Simulation summary

| crystal | symmetry | theory | result | observed |
|---|---|---|---|---|
| AgTaS<sub>3</sub> | No. 31 | r2SCAN | average volume per atom 18 Å³ per atom | AgTaS3 (Cmc21): volume = 18.39 Å³/atom (diffraction) |
| CuInF<sub>6</sub> | No. 163 | r2SCAN | avg. E<sub>bind</sub> of interstitial Li 5.35 eV atom⁻¹; volumetric strain ΔV/V<sub>0</sub> due to filling with Li 5.7 %; V<sub>avg</sub> for Li intercalation 5.35 V; incorporated Li content x (atoms/f.u.) 1; decomposition energy after filling with lithium (negative if stable) 12 meV/atom | - |